cubic CaZrO3, at 1.5 GPa by DFT-LDA => volume 13 A^3/atom; vs experiment: CaZrO3 (Pm-3m) at ambient pressure: volume 12.99 Å³/atom (diffraction)
Ba2CdTeS6 [I4/m], at 1.5 GPa by MACE-MPA-0 (machine-learned potential) => volume 26 A^3/atom
Mg2Zn2S3Se [Pm] by DFT-LDA => volume 21 A^3/atom
CoNiSb6 [C2/m], +2% biaxial strain in the (001) plane by PET-OMat-S (machine-learned potential) => volume 25 A^3/atom
TaCr4C5 [R-3m, No. 166], spins alternating (11-20) planes by DFT (PBEsol) => volume 9 A^3/atom
Zn2SSe [P3m1, No. 156], +0.75% biaxial strain in the (0001) plane by RPBE => volume 23 A^3/atom
Sn3SiO8 [C2/m] by DFT (PBE) => volume 11 A^3/atom
Mn2BiBr [P3m1] by PBE+U => volume 28 A^3/atom